Compound	Symmetry	System	Theory	Remark	Result	experimental value
rock-salt PbSe	Fm-3m	at 2 GPa	r2SCAN+rVV10	-	volume 28 Å³ per atom	PbSe (Fm-3m) at ambient pressure: volume = 28.67 Å³/atom (298 K, diffraction)
wurtzite AlN	P63mc	-1.2% uniaxial strain along [1-100]	PBEsol0	-	calculated band gap 6.3 eV	unstrained AlN (adamantine, P63mc): band gap = 6.2 eV (300 K)
WV2 intermetallic	Fd-3m	-	r2SCAN	-	volume 14 Å³ per atom	-
Al2BAs3	P3m1	+1.2% shear strain between [1-100] and [0001]	PBEsol	without LO-TO splitting	highest zone-center phonon frequency 629 cm⁻¹	-